DFT results

Q: What does RPBE give for HfNbTi2Si4 (Pmmm) (at 2.5 GPa)?
A: The electronic density of states near the Fermi level (within about 0.2 eV) is 0.558 states/eV per atom.

Q: What does DFT-r2SCAN give for stishovite (SiO2) (P42/mnm) (+2.4% uniaxial strain along [110])?
A: The cell volume per atom is 7.9 Å³/atom.
Experimentally, unstrained SiO2 (P42/mnm) has a volume of 7.77 Å³/atom (diffraction).